crystal  symmetry  functional  remark  result  experiment
1T-Se2V  #164  LAK  the same as without the splitting, since it is a metal in LAK  highest phonon frequency as q → 0 including the nonanalytic term 292 1/cm  -
Mn4Nb2O9  P-3c1  DFT-LDA  -  formation enthalpy -2.1 eV/atom  -
D8₈ Mn5Si3  -  r2SCAN+D3  -  V/N 12 Å3/atom  volume 12.44 Å³/atom (diffraction)
rock-salt RbBr  Fm-3m  LAK  -  isotropic shear modulus 8.05 GPa; polycrystalline elastic modulus E 20.9 GPa; polycrystalline Poisson's ratio ν 0.300; single-crystal elastic constant C11 43.5 GPa; single-crystal elastic constant C12 4.4 GPa; single-crystal elastic constant C13 4.4 GPa  shear modulus 6.46 GPa (rock salt, single crystal, 300 K, Hill average of measured single-crystal constants, ultrasonic pulse), Young's modulus 16.71 GPa (NaCl structure, polycrystal, 298 K, Voigt-Reuss-Hill average of single-crystal constants, from single-crystal elastic constants), Poisson's ratio 0.297 (rock salt, single crystal, 300 K, Hill average of measured single-crystal constants, ultrasonic pulse), C11 31.6 GPa (295 K), C12 4.74 GPa (NaCl structure, single crystal, 4.2 K, adiabatic)
hedenbergite (CaFeO6Si2)  -  RPBE  -  spin moment of iron 3.43 Bohr magnetons  -
cubic CdCu3O12Ti4  #204  GGA-PBEsol  -  spin moment of copper 0.53 Bohr magnetons  -
NiAs-type PtSn  P63/mmc  r2SCAN meta-GGA  -  V/N 20 Å3/atom  volume 19.78 Å³/atom (diffraction)
monoclinic Ca3O6W  #14  r2SCAN+D3  -  formation enthalpy -3.1 eV/atom  formation enthalpy -2933 kJ/mol (298 K)
delafossite CrO2Pd  -  BLYP  -  formation enthalpy -1.5 eV/atom  -
Ba3Dy2P4S16  Pbcn  GGA-PBE  -  formation enthalpy -1.2 eV/atom  -
tetragonal GeO4Zr  #88  optB86b-vdW  -  compression modulus 217 GPa  bulk modulus 238 GPa (high-pressure angle-dispersive powder X-ray diffraction)
triclinic Ag2KS3Sb  #2  SCAN  -  formation enthalpy -0.5 eV/atom  -
cubic F2Sr  #225  revPBE+D3  -  static relative permittivity 8  static permittivity 6.46 (at 300 K, by the method of substitution, on single crystals)
tetragonal Au2Zr  #139  r2SCAN+D3  -  formation enthalpy -0.6 eV/atom  -
CdI2-type CoI2  -  r2SCAN0  in its own antiferromagnetic order  total magnetic moment per atom 0.0 μB/atom  -
cubic O6Os2Rb  #227  HSE06 hybrid DFT  -  V/N 14 Å3/atom  volume 14.37 Å³/atom (300 K, diffraction)
zircon-type O4PSc  #141  GGA-PBEsol  the highest polar mode's  TO(Γ) frequency 1051 1/cm  -
B1 PbTe  -  SCAN  -  compression modulus 42 GPa  bulk modulus 39.76 GPa (NaCl-type, 298 K, adiabatic)
danburite (B2CaO8Si2)  -  BLYP  of the electrons alone, at long wavelengths  RI 1.66; birefringence Δn 0.00566  refractive index 1.633 (danburite, at 589 nm), size of the birefringence 0.006 (danburite, single crystal, at 589 nm, approximate, yellow natural gem)
rhombohedral Cl6W  #148  SCAN  -  lattice parameter a 6.189 angstrom; unit-cell parameter c 16.832 angstrom  a = 6.1, c = 16.71 Å (α)
monoclinic B3Cd4GdO10  #8  BLYP  -  lattice parameter a 8.143 angstrom; unit-cell parameter b 16.239 angstrom; unit-cell parameter c 3.585 angstrom; crystallographic angle β 100.88 deg  -
Ba4Ag3Ge20  Pm-3n  BEEF-vdW  -  V/N 25 Å3/atom  volume 23.59 Å³/atom (diffraction)
zinc-blende CdTe  -  revPBE  -  TO(Γ) frequency 123 1/cm  zone-centre TO phonon 141 cm⁻¹ (zincblende)
ZrO2  P42/nmc  DFT-LDA  -  formation enthalpy -3.8 eV/atom  ZrO2 (phase not stated): formation enthalpy -1097.5 kJ/mol (single crystal, 298.15 K, combustion calorimetry)
AgPd(IO3)3  P-1  vdW-DF2  -  lattice parameter a 7.594 angstrom; unit-cell parameter b 8.217 angstrom; unit-cell parameter c 8.953 angstrom; α 63.46 deg; crystallographic angle β 76.28 deg; interaxial angle gamma 82.26 deg  -
Ru2VSi  Fm-3m  PET-OMat (a learned potential that was trained on PBE), at its own relaxed structure and not DFT's  -  V/N 13 Å3/atom  -
orthorhombic CMo2  -  vdW-DF2  -  V/N 13 Å3/atom  -
monoclinic Pt3Ta  #11  optB86b-vdW  -  lattice parameter a 4.900 angstrom; unit-cell parameter b 5.570 angstrom; unit-cell parameter c 9.336 angstrom; crystallographic angle β 100.62 deg  -
orthorhombic IrS2  #62  PBE+D3  -  V/N 17 Å3/atom  volume 16.54 Å³/atom (diffraction)
orthorhombic ISbSe  #62  r2SCANh  the highest of several in any direction  zone-center LO phonon frequency 231 1/cm  -
cubic IrZr  #221  vdW-DF-cx  -  spin moment of iridium 0.00 Bohr magnetons  -
rock-salt CaS  #225  BLYP  -  TO(Γ) frequency 199 1/cm  zone-centre TO phonon 229 cm⁻¹